DFT-HSE06 run on ordered K₀.₄Li₀.₆I (C2/m, No. 12) finished: lattice constant a = 15.64 Å, lattice constant b = 4.575 Å, lattice constant c = 11.10 Å, density = 3.453 g/cm³, mean distance to the nearest neighbour = 2.949 Å, β of the conventional cell = 117.3 °
PET-MAD-S 1.6 (machine-learned potential) run on GaInMgTe₂S₂ (P1, No. 1) finished: energy of formation = -0.83 eV/atom
DFT-PBEsol run on Li3PSe4 (I-42m) finished: calculated band gap = 1.84 eV
AM05 run on PdLaSb (F4̄3m, No. 216) finished: energy of formation = -1.10 eV/atom
DFT-PBEsol run on RbAgZrF6 (P312) finished: elastic constant C33 = 18.71 GPa, elastic constant C44 = 9.24 GPa, Poisson's ratio (Hill average) = 0.356, longitudinal speed of sound in a polycrystal = 2.840 km/s, transverse speed of sound in a polycrystal = 1.343 km/s, elastic Debye temperature = 165.6 K
DFT-r2SCAN run on Sc2CdIn (Fm-3m) finished: lowest optical phonon at the zone centre (negative if imaginary) = 114.5 cm⁻¹
DFT-PBEsol run on SnHg₄S₄Te (R3m, No. 160) finished: density of states within about 0.2 eV of the Fermi level = 0.255 states/eV per atom
DFT (LDA) run on Ba2RhVO6 (Fm-3m) (remark: without LO-TO splitting) finished: top optical phonon = 729 cm-1
DFT-r2SCAN run on MgZn4S3Se2 (R3m), +1.2% uniaxial strain along [1-100] finished: energy relative to the unstrained cell = 0.784 meV/atom, uniaxial stress, positive in tension = 0.982 GPa
BEEF-vdW run on Ag₂SbAlSe₄ (I4̄, No. 82) finished: volume = 29.2 Å³/atom
DFT-PBEsol run on cristobalite-type boron phosphate (I4̄, No. 82), under 4 GPa finished: bulk modulus = 70 GPa; vs expt.: BPO4 (I-4): bulk modulus = 56 GPa (powder, high-pressure X-ray diffraction)
WC run on Mg6Ga2N (Fm-3m) finished: calculated band gap = 0.00 eV
MACE-MPA-0 (machine-learned potential) run on strontium orthostannate (Cmce, No. 64), under 10 GPa finished: lowest optical phonon at the zone centre (negative if imaginary) = 19.35 cm⁻¹
PET-OMat-S (machine-learned potential) run on SnY₂C (R3̄m, No. 166) finished: volume = 22.6 Å³/atom
DFT (LDA) run on GaAlZn₂Ag₂Te₆ (P1, No. 1) finished: energy of formation = -0.31 eV/atom
r²SCAN+D3(BJ) run on TiTe₂S (P2₁/m, No. 11) finished: mean distance from S to its nearest neighbour = 2.472 Å, mean distance from Te to its nearest neighbour = 2.656 Å
DFT (LDA) run on CsRbSiH6 (F-43m) finished: bulk modulus = 23 GPa
DFT-PBEsol run on Pd₂LaSrAs₂ (P3̄m1, No. 164) finished: phonon-limited resistivity at 300 K = 22.4 μΩ cm
DFT-HSE06 run on Al₄AgNiIr₂ (Cmmm, No. 65) finished: calculated band gap = 0.00 eV
DFT-r2SCAN run on Ga₃Os (P4₂/mnm, No. 136), -2.4% (001) biaxial strain finished: energy relative to the unstrained cell = 16.49 meV/atom, mean in-plane stress, positive in tension = -6.415 GPa
PET-OMAD-S (machine-learned potential) run on rock-salt strontium oxide (Fm3̄m, No. 225), ε = +1% along [110], all other strain components zero finished: energy relative to the unstrained cell = 0.845 meV/atom, uniaxial stress, positive in tension = 1.594 GPa
DFT-PBEsol run on potassium azide (P4/mmm, No. 123) finished: static permittivity = 6.4; vs expt.: KN3 (I4/mcm): static permittivity = 6.9
DFT-r2SCAN run on SnNi₆V (P4/mmm, No. 123) (remark: without LO-TO splitting) finished: top optical phonon = 293 cm-1
DFT-PBEsol run on SnGe₅S₂Te₄ (Cm, No. 8), uniaxial strain ε = -2% along [100] (remark: doubtful: the cells may differ in a second way, such as a distortion that only some of them made, so their differences needn't come from the stated change; without LO-TO splitting) finished: top optical phonon = 210 cm-1
r²SCAN+rVV10 run on Hf3Zr (Cmmm) finished: density of states within about 0.2 eV of the Fermi level = 1.387 states/eV per atom, mean Fermi velocity = 4.255 10⁵ m/s
DFT-PBEsol run on SnInAu (Pmn2₁, No. 31) finished: volume = 23.9 Å³/atom
DFT-r2SCAN run on ZrTi2CdIn2 (I4/mmm) (remark: without LO-TO splitting) finished: top optical phonon = 246 cm-1
DFT-HSE06 run on TiPtNiZn (I-4m2) finished: calculated band gap = 0.00 eV
vdW-DF3-opt1 run on Zn₂ScLa (Fm3̄m, No. 225) finished: mean Fermi velocity = 2.592 10⁵ m/s
DFT-r2SCAN run on Ba₃AsCl₃ (Pm3̄m, No. 221), using the Sr₃AsCl₃ cell parameters finished: mean distance to the nearest neighbour = 3.045 Å, mean distance from the Ba site to its 6 nearest neighbours = 3.045 Å
DFT (LDA) run on AlTl₂H₅ (P4/mmm, No. 123) finished: energy of formation = 0.12 eV/atom
DFT-HSE06 run on BaMgSe2 (Cmcm), on the lattice of BaMgS2 (remark: without LO-TO splitting) finished: top optical phonon = 369 cm-1